When RuBe2 in Amm2 (no spin) is calculated with r2SCAN, the density is 6.63 g/cm³, the cohesive energy is 4.74 eV/atom and the states at Fermi level is 0.424 per eV per atom.
When demicheleite-(I) (bismuth sulfoiodide) is calculated with an optimally tuned hybrid with spin-orbit coupling, the computed band gap is 1.93 eV. Experimentally, it has an optical gap of 1.58 eV (light polarised E perpendicular to c).
When titanium(IV) nitride in C2/m, no. 12 is calculated with r2SCAN, the energy of formation is -1.62 eV/atom.
We ran r2SCAN+U on TiCl3 in C2/c and found that its density is 2.80 g/cm³ and its energy above competing phases is 74 meV/atom. As measured, TiCl3 (hexagonal) has a density of 2.64 g/cm³ (298 K).
When HfFeAs in Pnma (no spin) is calculated with r2SCAN, the density is 11.68 g/cm³, the cohesive energy is 5.21 eV/atom and the states at Fermi level is 0.765 per eV per atom.
We ran HSEsol on BaBeSi$_{2}$Te$_{6}$ in P1, no. 1 and found that its computed least direct gap is 2.04 eV and its density is 5.23 g/cm³.
We ran HSE06 on Ca$_{2}$BN$_{2}$Cl in R-3m, no. 166 and found that its volume is 17.7 Å³/atom. When Ca2BN2Cl (Pnma) is measured, the volume is 16.94 Å³/atom (diffraction).
When Nb(BO$_{3}$)(TeO$_{3}$) in P-1, no. 2 is calculated with HSE06, the volume is 15.0 Å³/atom.
When Pt2Si in I4/mmm is calculated with the RPA on formation and cohesion (on PBEsol's orbitals), the formation energy by the RPA is -0.68 eV per atom. Experimentally, it has a formation enthalpy of -213.4 kJ/mol.
When CuCrF$_{6}$ in P-31c, no. 163 is calculated with r2SCAN+U, the volume is 10.7 Å³/atom.
We ran r2SCAN on low-temperature Mn$_{4}$Al$_{11}$ and found that its volume is 14.2 Å³/atom. When Mn4Al11 (P-1) is measured, the volume is 14.45 Å³/atom (diffraction).
When NaGa$_{3}$Te$_{5}$ in P1, no. 1 is calculated with HSEsol, the energy of formation is -0.50 eV/atom.